{"formula": "L12 CrPt3", "sg": "Pm-3m", "xc": "vdW-DF-cx", "formation energy per atom [eV atom⁻¹]": -0.24}
{"formula": "Pd2TiIn", "sg": "Fm-3m", "xc": "vdW-DF2", "formation energy per atom [eV atom⁻¹]": -0.44}
{"formula": "double perovskite Ca2InNbO6", "xc": "r2SCAN+rVV10", "formation energy per atom [eV atom⁻¹]": -2.96}
{"formula": "LaCuOTe", "sg": "P4/nmm", "xc": "SCAN", "formation energy per atom [eV atom⁻¹]": -2.08}
{"formula": "Cs2Cd3Te4", "sg": "Ibam", "xc": "MS2", "formation energy per atom [eV atom⁻¹]": -0.74}
{"formula": "NbSe3", "sg": "P21/m", "xc": "HSE06+D3", "formation energy per atom [eV atom⁻¹]": -0.81}
{"formula": "YGa", "sg": "Cmcm", "experiment": "formation enthalpy -140 kJ/mol, or -0.74 eV/atom (powder, high-temperature direct synthesis calorimetry)", "xc": "r2SCANh", "formation energy per atom [eV atom⁻¹]": -0.78}
{"formula": "CsMnBr3", "sg": "P63/mmc", "xc": "RPBE", "formation energy per atom [eV atom⁻¹]": -1.29}
{"formula": "post-perovskite CaPtO3", "xc": "optB86b-vdW", "formation energy per atom [eV atom⁻¹]": -1.78}
{"formula": "TbN", "sg": "Fm-3m", "experiment": "formation enthalpy -332 kJ/mol (rock salt)", "xc": "rVV10", "formation energy per atom [eV atom⁻¹]": -1.76}
{"formula": "L12 Mn3Ir", "xc": "PET-OMat (a learned potential that was trained on PBE), at its own relaxed structure and not DFT's", "formation energy per atom [eV atom⁻¹]": -0.14}
{"formula": "B2 ScRh", "sg": "Pm-3m", "experiment": "formation enthalpy -189 kJ/mol (powder, direct synthesis calorimetry)", "xc": "rVV10", "formation energy per atom [eV atom⁻¹]": -1.03}
{"formula": "KLuW2O8", "sg": "C2/c", "xc": "HSE06, corrected for spin-orbit coupling", "formation energy per atom [eV atom⁻¹]": -2.55}
{"formula": "ilmenite-type NiTiO3", "experiment": "formation enthalpy -1202.4 kJ/mol (298 K)", "xc": "RPBE", "formation energy per atom [eV atom⁻¹]": -1.93}
{"formula": "Cs2AgBiBr6 double perovskite", "xc": "PBE0", "formation energy per atom [eV atom⁻¹]": -1.26}
{"formula": "Na2Ti3O7", "sg": "P21/m", "experiment": "formation enthalpy -3489.5 kJ/mol (298 K)", "xc": "r2SCAN", "formation energy per atom [eV atom⁻¹]": -3.01}
{"formula": "monoclinic HfO2", "experiment": "formation enthalpy -3.8457 eV/atom (monoclinic, 298 K)", "xc": "HSE06, corrected for spin-orbit coupling", "formation energy per atom [eV atom⁻¹]": -3.63}
{"formula": "GdB6", "sg": "Pm-3m", "xc": "revPBE+D3", "formation energy per atom [eV atom⁻¹]": -0.49}
{"formula": "Cs2HgCl4", "sg": "Pnma", "xc": "r2SCAN+D4", "formation energy per atom [eV atom⁻¹]": -1.71}
{"formula": "Nb2CAs MAX phase", "xc": "r2SCAN+rVV10", "formation energy per atom [eV atom⁻¹]": -0.78}
{"formula": "K3GdF6", "sg": "P21/c", "xc": "B3LYP", "formation energy per atom [eV atom⁻¹]": -3.57}
{"formula": "δ-TiH2", "sg": "Fm-3m", "experiment": "formation enthalpy -144 kJ/mol (cubic, 298 K)", "xc": "r2SCAN", "formation energy per atom [eV atom⁻¹]": -0.54}
{"formula": "thenardite-type Cd2SiO4", "xc": "r2SCAN", "formation energy per atom [eV atom⁻¹]": -2.07}
{"formula": "orthorhombic Sb2Se3", "sg": "Pnma", "experiment": "formation enthalpy -127.6 kJ/mol (orthorhombic, 298 K)", "xc": "vdW-DF3-opt2", "formation energy per atom [eV atom⁻¹]": -0.25}
{"formula": "monoclinic B2S3", "sg": "P21/c", "experiment": "formation enthalpy -60.3 kcal/mol (298.15 K, crystalline)", "xc": "revTPSS", "remark": "it relaxed far from the starting structure", "formation energy per atom [eV atom⁻¹]": -0.41}
{"formula": "HgF2", "sg": "Fm-3m", "experiment": "formation enthalpy -1.46 eV/atom (cubic, 298 K)", "xc": "revPBE", "formation energy per atom [eV atom⁻¹]": -1.22}
{"formula": "antifluorite Li2Te", "sg": "Fm-3m", "experiment": "formation enthalpy -85 kcal/mol (298 K)", "xc": "LDA", "formation energy per atom [eV atom⁻¹]": -1.07}
{"formula": "Ba2SmInTe5", "sg": "Cmc21", "xc": "rev-vdW-DF2", "formation energy per atom [eV atom⁻¹]": -1.34}
{"formula": "C14 Laves phase HfMn2", "experiment": "formation enthalpy -60.9 kJ/mol (powder, high-temperature direct synthesis calorimetry)", "xc": "optB86b-vdW", "formation energy per atom [eV atom⁻¹]": -0.30}
{"formula": "LaB4", "sg": "P4/mbm", "xc": "r2SCAN+rVV10", "formation energy per atom [eV atom⁻¹]": -0.64}
{"formula": "beta-GeS2", "experiment": "formation enthalpy -125 kJ/mol, or -0.431 eV per atom (at 298 K, by fluorine bomb calorimetry)", "xc": "PBEsol", "formation energy per atom [eV atom⁻¹]": -0.33}
{"formula": "Heusler Ni2MnIn", "experiment": "formation enthalpy -97.99 kJ/mol (298 K, direct reaction calorimetry)", "xc": "vdW-DF3-opt2", "formation energy per atom [eV atom⁻¹]": -0.08}